HSE06 hybrid DFT gives CdP2 (I4122, No. 98) a net magnetization of 0.00 μB per atom.
r2SCAN meta-GGA predicts that Sc2GeSe (R-3m, No. 166) has a net magnetization of 0.00 μB per atom.
r2SCAN meta-GGA gives NaAgSnS3 (Cc) a net magnetization of 0.00 μB per atom.
r2SCAN meta-GGA gives cubic Zr3N4 a net magnetization of 0.00 μB per atom.
r2SCAN meta-GGA predicts that Co2Al4O9 (P-3c1, No. 165) has a net magnetization of 0.00 μB per atom.
r2SCAN meta-GGA predicts that MgNi2O4 (Fd-3m) has a net magnetization of 0.29 μB per atom.
r2SCAN meta-GGA predicts that MgHfO3 (R3c, No. 161) has a net magnetization of 0.00 μB per atom.
r2SCAN meta-GGA predicts that Ac2PdHg (Amm2, No. 38) has a net magnetization of 0.00 μB per atom.
r2SCAN meta-GGA predicts that cubic perovskite SrFeO3 (Pm-3m) has a net magnetization of 0.79 μB per atom. Experiment gives it a saturation moment per atom of 0.7 μB (in a saturating field, 4 K, pulsed-field magnetization along [111]).
HSE06 hybrid DFT predicts that Y3O2NS (P63/mmc, No. 194) has a net magnetization of 0.00 μB per atom.
HSEsol gives TlCaF3 (R3c, No. 161) a net magnetization of 0.00 μB per atom.
r2SCAN meta-GGA predicts that RuAl3 (Pm-3m, No. 221) has a net magnetization of 0.00 μB per atom.
r2SCAN meta-GGA predicts that KNiF5 (P212121, No. 19) has a net magnetization of 0.00 μB per atom.
r2SCAN meta-GGA gives Ca4MgAl10C10 (P3m1, No. 156) a net magnetization of 0.00 μB per atom.
r2SCAN+U gives spinel MgCo2O4 a net magnetization of 0.00 μB per atom.
r2SCAN meta-GGA predicts that GaBO3 (P21, No. 4) has a net magnetization of 0.00 μB per atom.